First-principles data

Crystal, Space group, lab value, Method, Result
Ba2CoP2O8, P2_1/c, -, HSE06, sizes of the largest moments within atomic spheres (Co) 2.63 μB
YK3F7, Cm, -, HSE06, sizes of the largest moments within atomic spheres (F) 0.27 μB
OsFeSrO6, P312, -, HSE06, sizes of the largest moments within atomic spheres (Fe) 4.00 μB; sizes of the largest moments within atomic spheres (Os) 0.42 μB
FeCu3Fr2F12, C2/m, -, HSE06, sizes of the largest moments within atomic spheres (Fe) 4.07 μB; sizes of the largest moments within atomic spheres (Cu) 1.07 μB; sizes of the largest moments within atomic spheres (F) 0.13 μB
RhNiBi2O6, P2_1/c, -, HSE06, sizes of the largest moments within atomic spheres (Ni) 1.68 μB; sizes of the largest moments within atomic spheres (Rh) 0.41 μB
Ni2NaRb2F7, I4/mmm, -, HSE06, sizes of the largest moments within atomic spheres (Ni) 1.74 μB
NpU2Ba3O9, C2/m, -, HSE06, sizes of the largest moments within atomic spheres (Np) 2.60 μB; sizes of the largest moments within atomic spheres (U) 1.63 μB
RhLiRbF6, P312, -, HSE06, sizes of the largest moments within atomic spheres (Rh) 0.63 μB
CuClF2, P-1, -, HSE06, sizes of the largest moments within atomic spheres (Cu) 0.81 μB
AgNiIrF6, P-31c, -, HSE06, sizes of the largest moments within atomic spheres (Ni) 1.76 μB
Li2CeCmMo4O16, P-4, -, HSE06, sizes of the largest moments within atomic spheres (Cm) 6.50 μB; sizes of the largest moments within atomic spheres (Ce) 0.95 μB
Pa2ScNiS5, Cmc2_1, -, HSE06, sizes of the largest moments within atomic spheres (Pa) 0.88 μB
MnPb2Br6, C2/m, -, HSE06, sizes of the largest moments within atomic spheres (Mn) 4.57 μB
Sr3Fe2O5Cl2, I4/mmm, "ordered moment = 4.4 μB (for Fe, neutron powder diffraction at low temperature)", HSE06, sizes of the largest moments within atomic spheres (Fe) 3.81 μB
ReZnRa2O6, Fm-3m, -, HSE06, sizes of the largest moments within atomic spheres (Re) 0.46 μB
VCrCsI6, P312, -, HSE06, sizes of the largest moments within atomic spheres (Cr) 3.22 μB; sizes of the largest moments within atomic spheres (V) 2.67 μB